First-principles data

beta-trisilicon tetranitride [P6_3/m, No. 176] by DFT (r2SCAN) (remark: without LO-TO splitting) => highest Γ-point phonon frequency 1069 1/cm; vs measured: highest zone-centre phonon = 1045 cm⁻¹ (beta, ceramic, 300 K, micro-Raman)
tetragonal InMgNi2 [P4/mmm, No. 123] by SOGGA (remark: without LO-TO splitting) => highest Γ-point phonon frequency 308 1/cm
InGa2Al3P6 [Pmm2] by GFN1-xTB (tight binding) (remark: without LO-TO splitting) => highest Γ-point phonon frequency 399 1/cm
tetragonal Al5AsN2P2 [I-4m2, No. 119] by PET-MAD-S 1.6 (machine-learned potential) (remark: without LO-TO splitting) => highest Γ-point phonon frequency 604 1/cm
CaMnRhP2 [I-4m2], -1% uniaxial strain along [100] by DFT (PBEsol) (remark: without LO-TO splitting) => highest Γ-point phonon frequency 402 1/cm
orthorhombic stannic selenide [Pbcn, No. 60] by DFT-LDA (remark: without LO-TO splitting) => highest Γ-point phonon frequency 209 1/cm
trigonal Ga3Pd2 [P-3m1, No. 164], keeping the Pd2Al3 lattice by HSE12s (remark: without LO-TO splitting) => highest Γ-point phonon frequency 228 1/cm
trigonal ordered Mg0.25Hg0.375Zn0.375Se [P3m1, No. 156] by PET-OMAD-S+D3(BJ) (machine-learned potential) (remark: without LO-TO splitting) => highest Γ-point phonon frequency 321 1/cm
V3GaO8 [Cm] by DFT (r2SCAN) (remark: without LO-TO splitting) => highest Γ-point phonon frequency 942 1/cm
tetragonal Cu2PbS4Zn [I-42m, No. 121] by DFT (r2SCAN) (remark: without LO-TO splitting) => highest Γ-point phonon frequency 315 1/cm
rhombohedral ordered Mg0.5Zn0.5Se0.5Te0.5 [R3m, No. 160], (0001) biaxial strain, ε = -1.6% by DFT (PBEsol) (remark: without LO-TO splitting) => highest Γ-point phonon frequency 280 1/cm
monoclinic KO5SbZr [C2/c, No. 15] by DFT (PBEsol) (remark: without LO-TO splitting) => highest Γ-point phonon frequency 834 1/cm
orthorhombic Br4Li2Mg [Cmmm, No. 65], +1.5% [100]/[001] shear strain by DFT (PBEsol) (remark: without LO-TO splitting) => highest Γ-point phonon frequency 344 1/cm
tetragonal Ag3Bi4ZnZr4 [I4mm, No. 107], keeping the Mg3ZnZr4Bi4 lattice by DFT (PBEsol) (remark: without LO-TO splitting) => highest Γ-point phonon frequency 205 1/cm
perovskite potassium metatantalate, +2.4% [001]/[110] shear strain by PET-OMat-S (machine-learned potential) (remark: without LO-TO splitting) => highest Γ-point phonon frequency 518 1/cm; vs measured: unstrained KTaO3 (Pm-3m): highest zone-centre phonon = 543 cm⁻¹ (powder, 300 K, infrared reflectivity)
RuCd2 [P4/mmm], on the lattice of RuIn2 by hybrid DFT (HSE06) (remark: without LO-TO splitting) => highest Γ-point phonon frequency 232 1/cm
antiperovskite CSc3Tl by rev-vdW-DF2 (remark: without LO-TO splitting) => highest Γ-point phonon frequency 442 1/cm
half-Heusler AsCoZr, (001) biaxial strain, ε = +1.2% by DFT (PBEsol) (remark: without LO-TO splitting) => highest Γ-point phonon frequency 255 1/cm
orthorhombic magnesium silicon nitride [Pna2_1, No. 33], ε_[100] = +2.4%, uniaxial by DFT (PBEsol) (remark: without LO-TO splitting) => highest Γ-point phonon frequency 942 1/cm; vs measured: unstrained MgSiN2 (wurtzite-derived orthorhombic, Pna21): highest zone-centre phonon = 1026 cm⁻¹ (powder, Raman)
trigonal bismuth oxysulphide [P-3m1, No. 164], (0001) biaxial strain, ε = +1% by PET-OMat-S (machine-learned potential) (remark: without LO-TO splitting) => highest Γ-point phonon frequency 380 1/cm
tetragonal SnTi2Zn [P4/mmm, No. 123] by DFT-LDA (remark: without LO-TO splitting) => highest Γ-point phonon frequency 301 1/cm
AgRhSe2 [R-3m] by PET-OMAD-S (machine-learned potential) (remark: without LO-TO splitting) => highest Γ-point phonon frequency 218 1/cm
Pb2ZnSe2Te [P-3m1], on the lattice of Pb2CdSe2Te by DFT (r2SCAN) (remark: without LO-TO splitting) => highest Γ-point phonon frequency 142 1/cm
rhombohedral Be3Se2Te3Zn2 [R3m, No. 160] by PET-OMat-S (machine-learned potential) (remark: without LO-TO splitting) => highest Γ-point phonon frequency 520 1/cm
rhombohedral ordered In0.6Ga0.4As0.8Sb0.2 [R3m, No. 160], at 3 GPa by optPBE-vdW (remark: without LO-TO splitting) => highest Γ-point phonon frequency 254 1/cm
MgTa2S6 [Imm2] by DFT (PBEsol) (remark: without LO-TO splitting) => highest Γ-point phonon frequency 471 1/cm
AlSBr [C2/m] by r2SCAN+D3(BJ) (remark: without LO-TO splitting) => highest Γ-point phonon frequency 509 1/cm
orthorhombic Al3Co2Ta [Cmmm, No. 65] by HISS (remark: without LO-TO splitting) => highest Γ-point phonon frequency 417 1/cm
tetragonal CuNb [P4/mmm, No. 123] by DFT (r2SCAN) (remark: without LO-TO splitting) => highest Γ-point phonon frequency 237 1/cm
InHgF3 [Pm-3m] by PET-MAD-S 1.6 (machine-learned potential) (remark: without LO-TO splitting) => highest Γ-point phonon frequency 394 1/cm
Ta4Mo [C2/m] by PET-OMAD-S (machine-learned potential) (remark: without LO-TO splitting) => highest Γ-point phonon frequency 192 1/cm
trigonal BaLaP2Pd2 [P-3m1, No. 164], at 1.5 GPa by hybrid DFT (HSE06) (remark: without LO-TO splitting) => highest Γ-point phonon frequency 273 1/cm